Calculated properties

DFT (r2SCAN) predicts that La2Rh3ZnSb4 [P-4m2] has an atomic volume of 22.1 Å3/atom. DFT (r2SCAN) predicts that monoclinic B2F10GdH [P21/m] has an atomic volume of 11.5 Å3/atom. DFT (r2SCAN) gives orthorhombic KO12P3Zn4 [Pccn] an atomic volume of 13.6 Å3/atom. Experiment gives it a volume of 13.64 Å³/atom (diffraction). DFT (r2SCAN) predicts that triclinic Am3B6O16Si2 [P-1] has an atomic volume of 10.7 Å3/atom. r2SCAN+U gives monoclinic Cs7Fe2O8 [P21/c] an atomic volume of 23.5 Å3/atom. r2SCAN+rVV10 gives orthorhombic CsCuHfSTe2 [Cmcm] an atomic volume of 28.3 Å3/atom. r2SCAN+U gives trigonal Ag2Br9Cs3U [P-3m1] an atomic volume of 36.6 Å3/atom. DFT (r2SCAN) predicts that tetragonal Ag2BiMg2 [P4/mbm] has an atomic volume of 21.1 Å3/atom. DFT (r2SCAN) gives rhombohedral BaPtSi2 [R-3m] an atomic volume of 22.4 Å3/atom. r2SCAN+U+rVV10 predicts that monoclinic Cl6H2V [C2] has an atomic volume of 23.7 Å3/atom. r2SCAN+rVV10 gives CsAg2AuBr8 [P-1] an atomic volume of 31.4 Å3/atom. DFT (r2SCAN) predicts that orthorhombic Ag3MgZn2 [Cmmm] has an atomic volume of 16.2 Å3/atom. DFT (r2SCAN) gives HfGa2Al [I4/mmm] an atomic volume of 16.7 Å3/atom. DFT (r2SCAN) predicts that tetragonal Al3Pt4ScSr2 [P-4m2] has an atomic volume of 20.5 Å3/atom. r2SCAN+rVV10 predicts that 3BS (H2O8Pb4S) has an atomic volume of 15.2 Å3/atom. DFT (r2SCAN) predicts that tetragonal InY2Zr [P4/mmm] has an atomic volume of 27.6 Å3/atom.